Computed values

With r²SCAN+D3(BJ), we obtain for HfSSe in P3m1 (-4.5% biaxial strain in the (0001) plane) a mean atomic volume of 22 Å³/atom. With HISS+SOC, we obtain for AlC2Ti in P4/mmm, tetragonal a mean atomic volume of 10 Å³/atom. With GGA-PBEsol, we obtain for AgAl4Mg in C2/m, monoclinic a mean atomic volume of 17 Å³/atom. Calculations on BaCaLa2O5 in Immm, orthorhombic with r²SCAN+D3(BJ)-ATM yield a mean atomic volume of 17 Å³/atom. With GGA-PBEsol, we obtain for CGe2Mo2Sn in I-4m2, tetragonal a mean atomic volume of 19 Å³/atom. With HSE, we obtain for Co3CuMnZr in R3m, rhombohedral (remark: doubtful) a mean atomic volume of 14 Å³/atom. Measurements on unstrained Bi2CeLi3 (P-3m1) find a volume of 23.63 Å³/atom (200 K, diffraction). Calculations on Bi2CeLi3 in P-3m1, trigonal ((10-10)-plane biaxial strain: -0.75%) with GGA-PBEsol yield a mean atomic volume of 23 Å³/atom. With r²SCAN, we obtain for CaF6InV in P312, trigonal (uniaxial strain ∥ [0001]: -0.75%) a mean atomic volume of 18 Å³/atom. With HSE06+D3(BJ), we obtain for F2NbS2 in P-1, triclinic (at 4 GPa) a mean atomic volume of 15 Å³/atom. With HSE, we obtain for barium zirconium selenide (BaZrSe3) in Cmmm, orthorhombic a mean atomic volume of 29 Å³/atom. Calculations on AgBaBrI2 in C2, monoclinic with GGA-PBEsol yield a mean atomic volume of 37 Å³/atom. Calculations on AsB4Sb3 in R3m, rhombohedral with r²SCAN yield a mean atomic volume of 17 Å³/atom. Calculations on Hf3Ru in Immm, orthorhombic with GGA-PBEsol yield a mean atomic volume of 19 Å³/atom. With DFT-LDA, we obtain for Bi3KMg4 in P4/mmm, tetragonal a mean atomic volume of 30 Å³/atom. With r²SCAN, we obtain for AlO8ScTa2 in Cmmm, orthorhombic a mean atomic volume of 11 Å³/atom. With GGA-PBEsol, we obtain for LaFeRhSi2 in F222 a mean atomic volume of 17 Å³/atom. Calculations on AgBHg2Se4 in I-4, tetragonal ((001)-plane biaxial strain: -0.8%) with r²SCAN yield a mean atomic volume of 24 Å³/atom. With r²SCAN, we obtain for Se5V2 in C2/c, monoclinic (remark: doubtful) a mean atomic volume of 22 Å³/atom. When unstrained InN (P63mc) is measured, the volume is 15.39 Å³/atom (diffraction). Calculations on rock-salt InN in Fm-3m (-0.5% uniaxial strain along [111]) with PET-OMAD-S (machine-learned potential) yield a mean atomic volume of 13 Å³/atom. With vdW-DF3-opt2, we obtain for Ga3Sc4Si5 in Cm, monoclinic a mean atomic volume of 17 Å³/atom. With GGA-PBEsol, we obtain for Al2In3N8Sc3 in P2/m, monoclinic (uniaxial strain ∥ [010]: -1%) a mean atomic volume of 11 Å³/atom. With DFT-LDA, we obtain for BaP2Ta in R-3m, rhombohedral a mean atomic volume of 21 Å³/atom. In experiments on unstrained Cs3Bi2Br9 (P-3m1), the volume is 38.79 Å³/atom (diffraction). Calculations on Cs3Bi2Br9 in P-3m1 (+1.5% biaxial strain in the (0001) plane) with PET-OMat-S (machine-learned potential) yield a mean atomic volume of 43 Å³/atom. With GGA-PBEsol, we obtain for CdCs2O2 in I4/mmm, tetragonal a mean atomic volume of 28 Å³/atom.